Calculations on YAg (Pm-3m) with DFT (r2SCAN) yield a magnetization M of 0.00 μB/atom.
With r²SCAN+U, we obtain for the yttrium cobalt tungsten oxide YCoW₂O₈ (#2) a D_calc of 7.64 g/cc and a ΔE vs. competing phases of 8 meV per atom.
Calculations on the Zr-Nb-Ga compound Zr₄NbGa₃ (#140) with DFT (r2SCAN) yield a degree of elongation of the equilibrium particle shape of 1, an equilibrium crystal shape (ECS) flatness of 1.02, an area-averaged γ of the equilibrium crystal shape (ECS) of 1.914 J/m2, a formation energy E_f of 5 nm NPs of -0.297 eV atom⁻¹ and a Wulff crystal sphericity of 0.98.
With r²SCAN+rVV10, we obtain for a NiAs-type TiAs(101̄2) slab (#194) a surface energy of 1.65 J/m2.
Calculations on Ga₃O₃(PO₄) (#160) with hybrid DFT (HSE06) yield a V/N of 11.1 Å³ per atom. Experiment gives Ga3O3(PO4) (R3m) a volume of 10.98 Å³/atom (293 K, diffraction).
Calculations on the (001) surface of HgSnAs2 (I-42d) with RPBE yield a surface energy of 0.28 J/m2.
With r²SCAN+U, we obtain for the manganese tin oxide Mn₂Sn₃O₈ (#186) a rigidity modulus of 49 GPa and a modulus of elasticity in tension of 130 GPa.
Calculations on delafossite CuScO₂ (#166) with hybrid DFT (HSE06) yield a formation energy of -2.53 eV atom⁻¹.
Calculations on Sr4Zn3Al (Pmm2) with DFT (r2SCAN) yield a V/N of 31.9 Å³ per atom.
Calculations on the cesium copper sulfide CsCu₃S₂ (#12) with DFT (r2SCAN) yield a clamped-ion permittivity ε∞ computed with the r2SCAN functional of 7.13.
Calculations on the holmium phosphide Ho₆P₅ (#12) with DFT (r2SCAN) yield a V/N of 23.8 Å³ per atom.
Calculations on In2BiSe (I41/amd) with r²SCAN+rVV10 yield a formation energy of -0.30 eV atom⁻¹.
Calculations on the yttrium tungsten molybdenum oxide Y₃₆W₅MoO₇₂ (#2) with DFT (r2SCAN) yield a magnetization M of 0.00 μB/atom.
With hybrid DFT (HSE06), we obtain for Zn2GaO2N (Cmc21) a calculated band-gap energy of 2.66 eV.
Calculations on the Niᵢ defect in bismuth sulfide Bi₂S₃ (#62) with the study of a defect (r²SCAN+rVV10, against HSE06's band edges) yield a ΔEf of the defect at midgap under optimal growth conditions for its formation of 0.15 eV and a midgap interstitial formation energy E_form relative to the elemental phase of -0.13 eV.
Calculations on the (111) surface of HfNi2Rh (P4/mmm) with the study of adsorption in HSE06+D4 (starting from r²SCAN's structures) yield an O adsorption energy (HSE06+D4) of -0.91 eV, a N adsorption energy (HSE06+D4) of 0.11 eV and a HSE06+D4 adsorption energy difference (N minus O) of 1.02 eV.